{"compound": "D023 zirconium trialuminide", "method": "the RPA on formation and cohesion (on PBEsol's orbitals)", "cohesive energy in the random-phase approximation [eV atom⁻¹]": 4.42}
{"compound": "Li2CaSn", "space_group": "Fm-3m", "method": "the RPA on formation and cohesion (on PBEsol's orbitals)", "cohesive energy in the random-phase approximation [eV atom⁻¹]": 2.43}
{"compound": "Ca3Al2Si2", "space_group": "Immm, No. 71", "method": "the RPA on formation and cohesion (on PBEsol's orbitals)", "cohesive energy in the random-phase approximation [eV atom⁻¹]": 3.24, "formation energy E_f at the RPA level [eV atom⁻¹]": -0.44}
{"compound": "BaRu2Si2", "space_group": "I4/mmm, No. 139", "method": "the RPA on formation and cohesion (on PBEsol's orbitals)", "cohesive energy in the random-phase approximation [eV atom⁻¹]": 5.26, "formation energy E_f at the RPA level [eV atom⁻¹]": -0.57}
{"compound": "Ruddlesden-Popper strontium orthotitanate", "method": "the RPA on formation and cohesion (on PBEsol's orbitals)", "cohesive energy in the random-phase approximation [eV atom⁻¹]": 5.70}
{"compound": "Pd6Tl2B", "space_group": "P4/mmm, No. 123", "method": "the RPA on formation and cohesion (on PBEsol's orbitals)", "cohesive energy in the random-phase approximation [eV atom⁻¹]": 3.72, "formation energy E_f at the RPA level [eV atom⁻¹]": -0.28}
{"compound": "ScTiRh2", "space_group": "I4/mmm", "method": "the RPA on formation and cohesion (on PBEsol's orbitals)", "cohesive energy in the random-phase approximation [eV atom⁻¹]": 5.58}
{"compound": "BaGaSn", "space_group": "P-6m2, No. 187", "method": "the RPA on formation and cohesion (on PBEsol's orbitals)", "cohesive energy in the random-phase approximation [eV atom⁻¹]": 3.15}
{"compound": "Sr2ZnN2", "space_group": "I4/mmm, No. 139", "method": "the RPA on formation and cohesion (on PBEsol's orbitals)", "cohesive energy in the random-phase approximation [eV atom⁻¹]": 3.38, "formation energy E_f at the RPA level [eV atom⁻¹]": -0.64}
{"compound": "D022 TiAl3", "space_group": "I4/mmm", "method": "the RPA on formation and cohesion (on PBEsol's orbitals)", "cohesive energy in the random-phase approximation [eV atom⁻¹]": 3.89}
{"compound": "TiSb2 (titanium diantimonide)", "space_group": "I4/mcm, No. 140", "method": "the RPA on formation and cohesion (on PBEsol's orbitals)", "cohesive energy in the random-phase approximation [eV atom⁻¹]": 3.74}
{"compound": "FeB-type titanium monosilicide", "space_group": "Pnma, No. 62", "method": "the RPA on formation and cohesion (on PBEsol's orbitals)", "cohesive energy in the random-phase approximation [eV atom⁻¹]": 5.07}
{"compound": "Zr4RhSi4", "space_group": "C2/m", "method": "the RPA on formation and cohesion (on PBEsol's orbitals)", "cohesive energy in the random-phase approximation [eV atom⁻¹]": 6.19}
{"compound": "NaAuO2", "space_group": "Cmcm", "method": "the RPA on formation and cohesion (on PBEsol's orbitals)", "cohesive energy in the random-phase approximation [eV atom⁻¹]": 3.04, "formation energy E_f at the RPA level [eV atom⁻¹]": -0.79}
{"compound": "Zr2Rh", "space_group": "I4/mcm", "method": "the RPA on formation and cohesion (on PBEsol's orbitals)", "cohesive energy in the random-phase approximation [eV atom⁻¹]": 6.35}
{"compound": "LiSr2AgN2", "space_group": "P42/mnm", "method": "the RPA on formation and cohesion (on PBEsol's orbitals)", "cohesive energy in the random-phase approximation [eV atom⁻¹]": 3.27, "formation energy E_f at the RPA level [eV atom⁻¹]": -0.47}
{"compound": "Sr3TiO5", "space_group": "P4/mmm", "method": "the RPA on formation and cohesion (on PBEsol's orbitals)", "cohesive energy in the random-phase approximation [eV atom⁻¹]": 5.52}
{"compound": "B2 TiTc", "method": "the RPA on formation and cohesion (on PBEsol's orbitals)", "cohesive energy in the random-phase approximation [eV atom⁻¹]": 6.07}
{"compound": "stannite copper magnesium tin sulfide", "method": "the RPA on formation and cohesion (on PBEsol's orbitals)", "cohesive energy in the random-phase approximation [eV atom⁻¹]": 3.45}
{"compound": "RhSi (rhodium silicide)", "space_group": "P2_1/c, No. 14", "method": "the RPA on formation and cohesion (on PBEsol's orbitals)", "cohesive energy in the random-phase approximation [eV atom⁻¹]": 5.65, "formation energy E_f at the RPA level [eV atom⁻¹]": -0.77, "experiment": "RhSi (P213): formation enthalpy -122.17 kJ/mol"}
{"compound": "B2 tin(II) telluride", "method": "the RPA on formation and cohesion (on PBEsol's orbitals)", "cohesive energy in the random-phase approximation [eV atom⁻¹]": 2.69, "experiment": "SnTe (Fm-3m): cohesive energy 568 kJ/mol, or 2.94 eV per atom (heats of formation)"}
{"compound": "Li2MgSn", "space_group": "F-43m, No. 216", "method": "the RPA on formation and cohesion (on PBEsol's orbitals)", "cohesive energy in the random-phase approximation [eV atom⁻¹]": 2.26}
{"compound": "beta-strontium disilicide", "space_group": "I4_1/amd, No. 141", "method": "the RPA on formation and cohesion (on PBEsol's orbitals)", "cohesive energy in the random-phase approximation [eV atom⁻¹]": 3.76, "formation energy E_f at the RPA level [eV atom⁻¹]": -0.36, "experiment": "formation enthalpy -120.9 kJ/mol, or -0.4177 eV/atom (298 K, Knudsen effusion mass spectrometry and weight loss)"}
{"compound": "Y2InGe2", "space_group": "P4/mbm, No. 127", "method": "the RPA on formation and cohesion (on PBEsol's orbitals)", "cohesive energy in the random-phase approximation [eV atom⁻¹]": 4.33}
{"compound": "Zr2Zn", "space_group": "I4/mmm, No. 139", "method": "the RPA on formation and cohesion (on PBE's orbitals)", "cohesive energy in the random-phase approximation [eV atom⁻¹]": 4.46, "formation energy E_f at the RPA level [eV atom⁻¹]": -0.19}
{"compound": "ZrCd", "space_group": "P4/nmm, No. 129", "method": "the RPA on formation and cohesion (on PBEsol's orbitals)", "cohesive energy in the random-phase approximation [eV atom⁻¹]": 3.60}
{"compound": "Li7Sn2", "space_group": "P-3m1, No. 164", "method": "the RPA on formation and cohesion (on PBEsol's orbitals)", "cohesive energy in the random-phase approximation [eV atom⁻¹]": 2.24}
{"compound": "Ca2PF", "space_group": "P21/c", "method": "the RPA on formation and cohesion (on PBEsol's orbitals)", "cohesive energy in the random-phase approximation [eV atom⁻¹]": 4.05, "formation energy E_f at the RPA level [eV atom⁻¹]": -2.31}
{"compound": "Sc2ZrAg", "space_group": "P4/mmm, No. 123", "method": "the RPA on formation and cohesion (on PBEsol's orbitals)", "cohesive energy in the random-phase approximation [eV atom⁻¹]": 4.13}
{"compound": "aurostibite (gold diantimonide)", "method": "the RPA on formation and cohesion (on PBEsol's orbitals)", "cohesive energy in the random-phase approximation [eV atom⁻¹]": 2.92, "formation energy E_f at the RPA level [eV atom⁻¹]": -0.05, "experiment": "formation enthalpy -16.2 kJ/mol, or -0.05597 eV/atom (298 K, solution calorimetry in liquid Sb)"}
{"compound": "TiCoB", "space_group": "P-62m, No. 189", "method": "the RPA on formation and cohesion (on PBEsol's orbitals)", "cohesive energy in the random-phase approximation [eV atom⁻¹]": 5.41}
{"compound": "orthorhombic strontium stannate", "space_group": "Pnma, No. 62", "method": "the RPA on formation and cohesion (on PBEsol's orbitals)", "cohesive energy in the random-phase approximation [eV atom⁻¹]": 4.83}